DFT results

Q: What does r2SCAN meta-GGA give for NaSr2NI2 [R-3m]?
A: The computed least direct gap is 2.48 eV.

In the lab, KHSO4 (Pbca) shows a volume of 13.96 Å³/atom (294 K, diffraction).
Q: What does r2SCAN meta-GGA give for KHSO4 [P212121]?
A: The volume is 15 Å³/atom.

Task: estimate the r²SCAN+rVV10 result for BaSi3P2S4 [C2].
Answer: volume 23 Å³/atom

As measured, Tl2SnS3 (monoclinic, C2/m) has a band gap of 1.44 eV.
Task: estimate the DFT (PBE) result for Tl2SnS3 [Cmcm].
Answer: computed band gap 0.9 eV

Q: What does vdW-DF3-opt2 give for AgIrO2 [R-3m]?
A: The net moment is 0.0 μB/atom.

Task: estimate the r²SCAN+rVV10 result for RbAuSe3 [C2/c].
Answer: computed band gap 0.4 eV

Experiment gives CdF2 (Fm-3m) a formation enthalpy of -700 kJ/mol (298 K, thermochemical tables).
Task: estimate the HSE06 hybrid DFT result for fluorite CdF2.
Answer: energy of formation -2.3 eV/atom

Q: What does r²SCAN+rVV10 give for NaTlIn2Se4 [P-6m2]?
A: The volume is 25 Å³/atom.

Task: estimate the r2SCAN meta-GGA result for LaMnGa [P4/nmm].
Answer: magnetisation μ0M in r2SCAN 0.00 T

Q: What does r²SCAN+rVV10 give for K2GeO2F2 [I4/mmm]?
A: The net moment is 0.0 μB/atom.

Q: What does r2SCAN meta-GGA give for ThSbSe [P4/nmm]?
A: The density is 8.90 g/cm³, the energy above competing phases is 35 meV/atom, the cohesive energy is 5.12 eV/atom and the states at Fermi level is 0.44 per eV per atom.

Q: What does HSE06 hybrid DFT give for ThTe2 [R-3m]?
A: The computed least direct gap is 2.23 eV.

Q: What does r2SCAN meta-GGA give for TiW5C6 [R-3m]?
A: The volume is 10 Å³/atom.

Q: What does r2SCAN meta-GGA give for LiSnTe2 [R-3m]?
A: The computed band gap is 0.0 eV.

Measurements on Sc3TlB (Pm-3m) find a volume of 18.47 Å³/atom (diffraction).
Task: estimate the DFT (PBEsol) result for Sc3TlB [Pm-3m] (compare: mixture).
Answer: volume in PBEsol 19.88 Å³ per atom and formation energy in PBEsol -0.391 eV per atom

Q: What does r²SCAN+rVV10 give for HfGeTe3 [R-3]?
A: The density is 6.91 g/cm³, the energy above competing phases is 138 meV/atom and the cohesive energy is 4.13 eV/atom.

In the lab, V2O5 (Pmmn) shows a smallest direct gap of 2.3 eV (powder, diffuse reflectance).
Q: What does HSE06 hybrid DFT give for V2O5 [C2/m]?
A: The computed least direct gap is 3.95 eV.

Task: estimate the r²SCAN+rVV10 result for Zn3PBr3 [Pm].
Answer: computed band gap 2.2 eV

Q: What does HSE06 with spin-orbit coupling give for TlBiTe2 [R-3m]?
A: The computed band gap is 0.0 eV.

Q: What does DFT (PBE) give for TiNiAs [Pnma]?
A: The energy of formation is -0.8 eV/atom.

Q: What does DFT (PBE) give for MnTlAs [P4/nmm]?
A: The density is 7.58 g/cm³, the energy above competing phases is 54 meV/atom, the cohesive energy is 3.07 eV/atom and the states at Fermi level is 0.26 per eV per atom.

Q: What does r²SCAN+rVV10 give for Sr4Ni3C18 [P-3m1]?
A: The volume is 13 Å³/atom.

Q: What does r2SCAN meta-GGA give for CaPtSb2 [P4/nmm]?
A: The density is 8.06 g/cm³, the energy above competing phases is 149 meV/atom, the cohesive energy is 3.95 eV/atom and the states at Fermi level is 0.41 per eV per atom.

Q: What does optB86b-vdW give for Au4P2S6 [C2/m]?
A: The energy of formation is -0.1 eV/atom.

Q: What does mBJ give for LaAsP4 [P-1]?
A: The computed excess of the least direct gap over the band gap in mBJ is 0.61 eV.

Task: estimate the DFT (PBE) result for Li2BeS2 [Pna21].
Answer: net moment 0.0 μB/atom

Q: What does r2SCAN meta-GGA give for Fe2BeAl [I4/mmm]?
A: The density is 5.38 g/cm³, the energy above competing phases is 74 meV/atom, the cohesive energy is 4.34 eV/atom and the states at Fermi level is 0.48 per eV per atom.

Q: What does r2SCAN meta-GGA give for SmMg3N3 [R3m] (remark: 4f moments left out)?
A: The net moment is 0.0 μB/atom.

Q: What does r²SCAN+rVV10 give for ZnSi4P4Br2 [Pm]?
A: The bulk modulus is 46 GPa.

Task: estimate the r²SCANh result for LuThTaO6 [Cm].
Answer: computed band gap 4.4 eV

Q: What does r2SCAN meta-GGA give for TiFeCo2 [P4/mmm]?
A: The net moment is 1.4 μB/atom.

Task: estimate the r²SCAN+U result for Fe2P2O7 [P21/c].
Answer: density 3.96 g/cm³ and energy above competing phases 52 meV/atom